ZnMnAsO (P4/nmm) (spins up-up-down-down) was studied in WC, where its largest spin moment on one atom equals 3.564 μB and its energy relative to the parallel start equals -2.846 meV per Mn atom.
Within N12, tetragonal Ag-Cu compound Ag9Cu (P4/m, No. 83) ((100) plane strained biaxially by -1.5%) is found to have a density of states within about 0.2 eV of the Fermi level of 0.271 states/eV per atom.
orthorhombic La2Rh2SiGeN2 (Imma, No. 74) (under an applied pressure of 7.5 GPa) was studied in BEEF-vdW, where its calculated band gap equals 0.00 eV.
rhombohedral MgZnSSe (R3m, No. 160) ((10-10) plane strained biaxially by +1%) was studied in CHGNet 0.3.0+D3(BJ) (machine-learned potential), where its energy relative to the unstrained cell equals 0.553 meV/atom and its mean in-plane stress, positive in tension equals 0.419 GPa.
Within PET-OMat-S (machine-learned potential), hexagonal molybdenum gallium carbide (Mo3GaC2) (P63/mmc, No. 194) is found to have a shear modulus (Hill average) of 100.7 GPa, a Young's modulus (Hill average) of 258.8 GPa, an elastic constant C11 of 314.0 GPa, an elastic constant C12 of 112.0 GPa, an elastic constant C13 of 162.6 GPa and an elastic constant C33 of 304.0 GPa.
Within HSE06 hybrid DFT, monoclinic NaSnPO5 (C2/c, No. 15) is found to have a calculated smallest direct gap of 5.301 eV.
Within DFT (PBEsol), CaPtO3 (Cmcm) (remark: doubtful) is found to have a hole mass (harmonic mean over directions) of 1.986 m_e.
Within HSE06 hybrid DFT, Mn2Ga2S5 (P63/mmc) (on the lattice of Co2Ga2S5) is found to have a largest spin moment on one atom of 4.449 μB.
orthorhombic magnesium scandium carbide (MgSc3C) (Cmmm, No. 65) was studied in r2SCAN meta-GGA (remark: doubtful: the average over energy may be far from the value at the Fermi level itself, and can even change the other way), where its density of states within about 0.2 eV of the Fermi level equals 1.053 states/eV per atom.
Within MACE-MPA-0 (machine-learned potential), orthorhombic Nb-Ti-Ta compound Nb2TiTa5 (Imm2, No. 44) is found to have a volume of 18.1 Å³/atom.
Within PET-OMat-S (machine-learned potential), orthorhombic Ru-Ir-Co-Ni compound Ru2IrCo3Ni2 (Pmmm, No. 47) ((001) plane strained biaxially by -0.75%) is found to have a volume of 12.0 Å³/atom.
Within r2SCAN meta-GGA, monoclinic ruthenium palladium iridium silicide (RuPd3Ir2Si3) (Cm, No. 8) is found to have a volume of 14.1 Å³/atom.
Within HSE06 hybrid DFT, Sc2GeSe4 (C2/m) is found to have a mean distance from the Se site to its first shell of neighbours of 2.758 Å.
PuGe3 (P4/mmm) was studied in PBEsol+SOC, where its net moment equals 0.00 μB/atom.
cubic ScPb2TaO6 was studied in HSE06+BSE, where its refractive index at 589 nm with excitons equals 2.771. In experiments on ScPb2TaO6 (perovskite), the refractive index is 2.489 (single crystal, at 590 nm, prism critical angle).
rhombohedral Mg2AsBiO6 (R3, No. 146) (lattice fixed to that of Mg2ScBiO6) was studied in r2SCAN meta-GGA, where its bulk modulus equals 137 GPa.
Within r2SCAN meta-GGA, WC-type NbN (P-6m2, No. 187) is found to have a lattice constant a of 2.953 Å, a lattice constant c of 2.876 Å, a density of 8.174 g/cm³, a mean distance to the nearest neighbour of 2.230 Å, a shortest distance from N to its first shell of neighbours of 2.230 Å and a longest distance from N to its first shell of neighbours of 2.230 Å. In the lab, it shows a = 2.95, c = 2.772 Å (WC type, N-deficient, NbN0.80-NbN0.90). In the lab, NbN (hexagonal) shows a density of 8.43 g/cm³.
tetragonal Mn-Ni-Ga compound MnNi6Ga (P4/mmm, No. 123) (-2.4% [001] uniaxial strain, lateral dimensions fixed) was studied in LAK, where its calculated band gap equals 0.00 eV.
tetragonal Sc-Zn-Al compound Sc2ZnAl (P4/mmm, No. 123) was studied in HSE12, where its bulk modulus equals 82 GPa.
Within HSE06 hybrid DFT, monoclinic sodium chromium hafnium telluride (NaCrHfTe4) (Cm, No. 8) (AFM stacking of FM (010) layers) (remark: doubtful: it includes the strain energy of another functional's geometry) is found to have an energy relative to the ferromagnetic start of 0.01 meV per Cr atom.
tetragonal Au-Sn compound AuSn (P4/mmm, No. 123) was studied in PET-MAD-S 1.6 (machine-learned potential) (remark: doubtful), where its elastic constant C44 equals 7.15 GPa, its Poisson's ratio (Hill average) equals 0.476, its longitudinal speed of sound in a polycrystal equals 2.624 km/s, its transverse speed of sound in a polycrystal equals 0.559 km/s and its elastic Debye temperature equals 68.28 K. In the lab, AuSn (hexagonal, P63/mmc) shows a Poisson's ratio of 0.3 (resonance).
Within r2SCAN meta-GGA, orthorhombic strontium copper fluoride (Sr2CuF6) (Cmce, No. 64) (+1% [100] uniaxial strain, lateral dimensions fixed) is found to have a largest spin moment on one atom of 0.750 μB, an energy relative to the unstrained cell of 0.352 meV/atom and a uniaxial stress, positive in tension of 1.370 GPa.
Within HSE06 hybrid DFT, rhombohedral CdBe3Se2Te2 (R3m, No. 160) is found to have a volume of 22.5 Å³/atom.
orthorhombic Lu2SSe2 (Imm2, No. 44) was studied in DFT (PBEsol) (remark: doubtful: it relaxed to a cell whose proportions differ from the given one's by over 8%), where its volume equals 25.6 Å³/atom.
Within AM05, CoNi2Ga (P4/mmm) is found to have a density of states within about 0.2 eV of the Fermi level of 1.152 states/eV per atom, a mean Fermi velocity of 2.027 10⁵ m/s, a spin polarisation near the Fermi level of -61.04 % and a largest spin moment on one atom of 1.100 μB.
Within PET-MAD-S 1.6+D3(BJ) (machine-learned potential), tetragonal cesium magnesium cadmium arsenide (CsMg2Cd2As3) (P4mm, No. 99) is found to have an elastic Debye temperature of 227.6 K.
hexagonal K-Na-Bi compound K2NaBi (P63/mmc, No. 194) was studied in DFT (PBEsol), where its energy of formation equals -0.40 eV/atom.
triclinic C6H10INO2 (P-1, No. 2) (under an applied pressure of 8 GPa) was studied in DD-r²SCANH, where its calculated smallest direct gap equals 6.206 eV.
tetragonal Pd-Ag-Sn compound PdAgSn (P4mm, No. 99) (under an applied pressure of 4 GPa) was studied in r2SCAN meta-GGA, where its volume equals 17.7 Å³/atom.
Within MACE-MPA-0 (machine-learned potential), orthorhombic Ba-Zn-Ga compound BaZnGa2 (Cmcm, No. 63) (remark: without LO-TO splitting) is found to have a top optical phonon of 186 cm-1.
La2OsIrSi4 (Amm2) was studied in HSE06 hybrid DFT, where its density of states within about 0.2 eV of the Fermi level equals 0.291 states/eV per atom.
monoclinic Zr2VS4Se2 (Cm, No. 8) was studied in r²SCAN+D3(BJ), where its calculated band gap equals 0.00 eV.